Computed values

compound; space group; system; theory; remark; result; observed
tetragonal ZrO2; -; uniaxial ε_[100] = +1.6%, ε⊥ = 0; PBEsol; without LO-TO splitting; maximum zone-center phonon frequency (no LO-TO splitting) 633 1/cm; unstrained ZrO2 (tetragonal, P42/nmc): highest zone-centre phonon 648 cm⁻¹ (powder, Raman spectroscopy)
ordered In0.75Ga0.25Se0.75S0.25; P3m1; +2.4% axial strain in the [11-20] direction; PBE0@PBE; -; computed band-gap energy 1.53 eV; -
KSrZrNbO6; P42/mmc; -; MACE-MPA-0 (machine-learned potential); -; ΔEf -2.99 eV atom⁻¹; -
ordered Ba0.5Sr0.5FI; R-3m; -; PBEsol; -; hole conductivity effective mass (directional harmonic mean) 0.745 m_e; -
Zn3SSe2; Imm2; -; HSE06@PBE; -; computed lowest direct band-gap energy E_dir 2.355 eV; -
ordered Cd0.25Hg0.25Zn0.5Te; P3m1; -; PBEsol; -; volume per atom 30.9 Å³ per atom; -
K2TiMoO6; Amm2; -; r2SCAN; doubtful; hole conductivity effective mass (directional harmonic mean) 1.842 m_e; -
Ca2LaSiP; P4mm; -; SevenNet-0 (machine-learned potential); -; B0 35 GPa; -